We ran r²SCAN-L on K4Ta3NbO12 (Im-3m, no. 229) (+2% biaxial strain in the (111) plane) and found that its volume per atom is 13.1 Å^3/atom.
We ran CHGNet 0.3.0 (machine-learned potential) on NbCo4Ti5 (P4/mmm) (at 6 GPa) and found that its volume per atom is 13.6 Å^3/atom.
We ran rev-vdW-DF2 on HfVPb3S10 (P3m1, no. 156) and found that its volume per atom is 22.5 Å^3/atom.
We ran PET-OMAD-S (machine-learned potential) on In8Ge3 (C2/m) (remark: doubtful: it relaxed to a cell whose proportions differ from the given one's by over 8%) and found that its volume per atom is 23.6 Å^3/atom.
We ran hybrid DFT (HSE06) on TaNb2Mo3 (I4/mmm) and found that its volume per atom is 16.5 Å^3/atom.
We ran MACE-MPA-0 (machine-learned potential) on NbMnGa (I4mm, no. 107) and found that its volume per atom is 14.6 Å^3/atom.
When Cs2NaRhF6 (Fm-3m) is calculated with LDA+U, the volume per atom is 15.3 Å^3/atom.
We ran DFT (r2SCAN) on Hf3TiC2S2 (P-3m1) (P-3m1 order with 20% unlike pairs) and found that its volume per atom is 14.2 Å^3/atom.
We ran DFT (r2SCAN) on Co2Al2Cu (R3m, no. 160) (remark: doubtful) and found that its volume per atom is 12.3 Å^3/atom.
We ran SevenNet-0 (machine-learned potential) on NiCu4Al2 (R-3m, no. 166) and found that its volume per atom is 12.6 Å^3/atom.
We ran DFT-PBEsol on BaPdSiGe2 (I4mm, no. 107) (+2.25% biaxial strain in the (001) plane) and found that its volume per atom is 21.0 Å^3/atom.
When Pb2CdSnSe4 (R3m, no. 160) is calculated with hybrid DFT (HSE06), the volume per atom is 27.1 Å^3/atom.
When Ti3InO (Cmcm) (at 9 GPa) is calculated with DFT (r2SCAN), the volume per atom is 14.1 Å^3/atom.
As measured, unstrained SiSe2 (Ibam) has a volume of 28.28 Å³/atom (diffraction). When SiSe2 (Ibam, no. 72) (-1.5% uniaxial strain along [100]) is calculated with rev-vdW-DF2 (remark: doubtful: it relaxed to a cell whose proportions differ from the given one's by over 8%), the volume per atom is 27.6 Å^3/atom.
We ran DFT (r2SCAN) on HfTa (Pm-3m, no. 221) (-0.75% biaxial strain in the (001) plane) and found that its volume per atom is 20.0 Å^3/atom.
When MgTi4Co5 (P4/mmm, no. 123) is calculated with SevenNet-0 (machine-learned potential), the volume per atom is 13.7 Å^3/atom.
When LiP2VS6 (P2/c, no. 13) is calculated with rev-vdW-DF2 (remark: not the ground state), the volume per atom is 19.4 Å^3/atom.
We ran DFT-PBEsol on Ag2SiSeTe2 (Cmc2_1, no. 36) (-0.8% biaxial strain in the (100) plane) and found that its volume per atom is 27.2 Å^3/atom.
We ran hybrid DFT (HSE06) on Cd4HgS4Te (Cm, no. 8) and found that its volume per atom is 27.3 Å^3/atom.
When HfTiZr4Si4 (P4/m, no. 83) (-1% biaxial strain in the (001) plane) is calculated with hybrid DFT (HSE06), the volume per atom is 17.8 Å^3/atom.
We ran DFT-PBEsol on MnFeCo2Ni (Fmm2, no. 42) (+1.2% biaxial strain in the (001) plane) and found that its volume per atom is 10.8 Å^3/atom.
When MgZrGa6 (Cm, no. 8) is calculated with PET-OMAD-S (machine-learned potential), the volume per atom is 16.9 Å^3/atom.
When Fe2AuNi4 (Imm2, no. 44) is calculated with PET-OMat-S (machine-learned potential), the volume per atom is 12.1 Å^3/atom.
When ReNb2WSe8 (Pmm2, no. 25) is calculated with r²SCAN+D3(BJ), the volume per atom is 21.0 Å^3/atom.